Calculated properties

We ran PBEsol on a neutral Rh vacancy in Ru3RhAl4 (space group I4/mmm) (40-atom cell, from the pure elements) and found that its defect formation enthalpy ΔH$_{f}$ is 2.82 eV.

We ran OFR2 on perovskite lanthanum lutetium oxide and found that its calculated energy gap is 4.21 eV. When LaLuO3 (Pnma) is measured, the optical gap is 5.6 eV (at an unstated temperature, on a single crystal).

We ran r²SCAN on Sc3Rh2In3 (space group P-62m) and found that its average DOS within approximately ±0.4 eV of the Fermi level is 0.583 states/eV per atom.

When In$_{3}$PSb$_{2}$ (space group No. 164) is calculated with PET-MAD-S 1.6 (machine-learned potential) (remark: without LO-TO splitting), the highest optical phonon frequency at Γ is 181 cm⁻¹.